Within HSE06 hybrid DFT, bismuth-site arsenic in BGO (bismuth orthogermanate) (1 in every 8 substituted) is found to have a theoretical max. energy gap near E_F of 4.981 eV and a theoretical ε(lowest unoccupied) − ε(highest occupied) of 4.981 eV. Experiment gives undoped Bi4Ge3O12 (eulytite, I-43d) a band gap of 4.1 eV (298 K, approximate value).
Within GGA-PBEsol, a neutral oxygen vacancy (site 3 of 4) in orthorhombic NaNpCO5 (Pmn21) (supercell size: 32 atoms) is found to have a theoretical max. energy gap near E_F of 0.242 eV and a theoretical ε(lowest unoccupied) − ε(highest occupied) of 0.000 eV.
Within r2SCAN0, NaAg3HfS4 (P-43m) is found to have a theoretical max. energy gap near E_F of 3.287 eV and a theoretical ε(lowest unoccupied) − ε(highest occupied) of 3.287 eV.
Germanium-site gallium (site 1 of 3) in monoclinic Ge3Si2 (C2/c) (1 in every 18 substituted) was studied in LAK, where its theoretical max. energy gap near E_F equals 0.897 eV and its theoretical ε(lowest unoccupied) − ε(highest occupied) equals 0.000 eV. In experiments on Si0.4Ge0.6 (alloy, amorphous), the optical gap is 1.41 eV (film, hydrogenated alloy).
Indium-site tin in rhombohedral NaAg2InCl6 (R3) (1 in every 4 substituted) was studied in r2SCAN meta-GGA, where its theoretical max. energy gap near E_F equals 1.297 eV and its theoretical ε(lowest unoccupied) − ε(highest occupied) equals 0.367 eV.
Within r2SCAN meta-GGA, Ru substituting for Mo in La2MoO6 (I41/acd) (1 in 4) is found to have a theoretical max. energy gap near E_F of 1.060 eV and a theoretical ε(lowest unoccupied) − ε(highest occupied) of 1.060 eV. As measured, La2MoO6 (I41/acd) has an optical gap of 3.65 eV (at an unstated temperature, by reflection spectroscopy, on a powder).
orthorhombic SrMg2CrN4 (Pmn21) was studied in r2SCAN+rVV10, where its theoretical max. energy gap near E_F equals 1.876 eV and its theoretical ε(lowest unoccupied) − ε(highest occupied) equals 1.876 eV.
Within r2SCAN50, iron-site lead in tetragonal K2TlFeO4 (I-4) (1 in every 4 substituted) (remark: not the ground state; doubtful) is found to have a theoretical max. energy gap near E_F of 2.868 eV and a theoretical ε(lowest unoccupied) − ε(highest occupied) of 2.868 eV.
Sc substituting for Ge (site 1 of 2) in GeSe2 (Fdd2) (1 in 12) was studied in DD-RSH-CAM, where its theoretical max. energy gap near E_F equals 1.134 eV, its theoretical ε(lowest unoccupied) − ε(highest occupied) equals 0.000 eV and its largest local spin magnetic moment μ_spin equals 0.170 μB. Measurements on undoped GeSe2 (amorphous) find an optical gap of 2.1 eV (298 K).
ferroelectric lithium metatantalate (R3c) was studied in OFR2, where its theoretical max. energy gap near E_F equals 3.874 eV and its theoretical ε(lowest unoccupied) − ε(highest occupied) equals 3.874 eV. Experimentally, LiTaO3 (R3c) has a band gap of 4.5 eV (UV absorption edge).
Within r2SCAN meta-GGA, sulfur-site phosphorus (site 1 of 2) in triclinic Cd2SSe (P-1) (1 in every 9 substituted) is found to have a theoretical max. energy gap near E_F of 0.374 eV and a theoretical ε(lowest unoccupied) − ε(highest occupied) of 0.000 eV.
rhombohedral Y3MoO6 (R-3) was studied in HSE06 hybrid DFT, where its theoretical max. energy gap near E_F equals 3.021 eV, its theoretical ε(lowest unoccupied) − ε(highest occupied) equals 3.021 eV and its largest local spin magnetic moment μ_spin equals 2.010 μB.